{"formula": "InGa2AlAs4", "sg": "Pmm2", "case": "+0.8% (100) biaxial strain", "xc": "DFT-r2SCAN", "volume [A^3/atom]": 24.4}
{"formula": "Cd3Hg2STe4", "sg": "R3m", "xc": "PET-OMAD-S (machine-learned potential)", "volume [A^3/atom]": 32.4}
{"formula": "Ba2MgCdZn2Se6", "sg": "C2/m", "case": "+0.8% (010) biaxial strain", "xc": "PET-MAD-S 1.6 (machine-learned potential)", "volume [A^3/atom]": 26.0}
{"formula": "Cs3Au2I", "sg": "Immm", "xc": "MACE-MPA-0+D3(BJ) (machine-learned potential)", "volume [A^3/atom]": 48.9}
{"formula": "Au2Ag3", "sg": "I4/mmm", "case": "at 3 GPa", "xc": "DFT (LDA)", "volume [A^3/atom]": 16.0}
{"formula": "trirutile ZnTa2O6", "case": "-1.5% [001] uniaxial strain", "xc": "MACE-MPA-0 (machine-learned potential)", "volume [A^3/atom]": 11.8, "measured": "unstrained ZnTa2O6 (Pbcn): volume 11.32 Å³/atom (diffraction)"}
{"formula": "CsHgInCl6", "sg": "P312", "xc": "r2SCAN+D4", "volume [A^3/atom]": 34.0}
{"formula": "Cs2TeBr3Cl3", "sg": "Cm", "xc": "DFT-r2SCAN", "volume [A^3/atom]": 35.4}
{"formula": "RbLiH2I4", "sg": "I222", "xc": "HISS", "volume [A^3/atom]": 34.8}
{"formula": "AgAlSnTe3S", "sg": "P1", "xc": "MACE-MPA-0+D3(BJ) (machine-learned potential)", "volume [A^3/atom]": 30.0}
{"formula": "NaAg3HfS4", "sg": "P-43m", "xc": "DFT-r2SCAN", "volume [A^3/atom]": 25.3}
{"formula": "Mg2CdPd3Zn2", "sg": "Immm", "xc": "DFT-PBEsol", "volume [A^3/atom]": 15.4}
{"formula": "Ga2AlP2As", "sg": "P-3m1", "xc": "DFT-r2SCAN", "volume [A^3/atom]": 17.3}
{"formula": "zinc-blende BeS", "sg": "F-43m", "case": "+1% uniaxial strain along [110]", "xc": "PET-OMat-S+D3(BJ) (machine-learned potential)", "volume [A^3/atom]": 14.0}
{"formula": "Sr2ZnCd3Pb2Si2", "sg": "C2", "xc": "SG4", "volume [A^3/atom]": 24.8}
{"formula": "TiNi2Ge", "sg": "P63/mmc", "xc": "GAM", "volume [A^3/atom]": 13.1}
{"formula": "Hf2SnS2Se4", "sg": "P3m1", "case": "-1.5% biaxial strain in the (0001) plane", "xc": "HSE06+D3(BJ)", "volume [A^3/atom]": 22.4}
{"formula": "RhMg", "sg": "R-3m", "xc": "DFT-r2SCAN", "volume [A^3/atom]": 14.7, "measured": "RhMg (Pm-3m): volume 14.88 Å³/atom (diffraction)"}
{"formula": "Pt2Se3Te", "sg": "P3m1", "case": "-2% [1-100] uniaxial strain", "xc": "HSE06+D3(BJ)", "volume [A^3/atom]": 19.9}
{"formula": "SrCaHf2N4", "sg": "P4mm", "case": "+1.6% biaxial strain in the (001) plane", "xc": "r2SCAN+D3(BJ)", "volume [A^3/atom]": 16.3}
{"formula": "Ti3Pt5", "sg": "P4/mmm", "xc": "BEEF-vdW", "volume [A^3/atom]": 16.1, "measured": "Ti3Pt5 (Ibam): volume 15.21 Å³/atom (diffraction)"}
{"formula": "MoCuAl2", "sg": "P4/mmm", "xc": "DFT-r2SCAN", "volume [A^3/atom]": 14.0}
{"formula": "PbSe2", "sg": "I4/mcm", "xc": "DFT (LDA)", "volume [A^3/atom]": 25.5}
{"formula": "RbGaGeBr6", "sg": "P312", "xc": "DFT (LDA)", "volume [A^3/atom]": 32.5}
{"formula": "Cd2SrWO6", "sg": "C2/m", "xc": "DFT-PBEsol", "volume [A^3/atom]": 13.7}
{"formula": "BiSbO4", "sg": "I4_1/a", "xc": "DFT-HSE06", "volume [A^3/atom]": 13.6, "measured": "BiSbO4 (C2/c): volume 12.86 Å³/atom (293 K, diffraction)"}
{"formula": "In5Ga2As3P4", "sg": "R3m", "xc": "DFT-PBEsol", "volume [A^3/atom]": 25.0}
{"formula": "TaAu", "sg": "P4/mmm", "xc": "DFT-PBEsol", "volume [A^3/atom]": 17.0}
{"formula": "BaNiF6", "sg": "R-3", "xc": "DFT-r2SCAN", "volume [A^3/atom]": 13.7}
{"formula": "YRuRhAs2", "sg": "I-4m2", "xc": "DFT-r2SCAN", "volume [A^3/atom]": 17.4}
{"formula": "BaSrO2", "sg": "Pmma", "case": "superlattice, 1/1 stacking", "xc": "PET-OMAD-S (machine-learned potential)", "volume [A^3/atom]": 18.5}
{"formula": "Ti3V2WRh3Ga3", "sg": "Imm2", "xc": "r2SCAN+D3(BJ)", "volume [A^3/atom]": 14.4}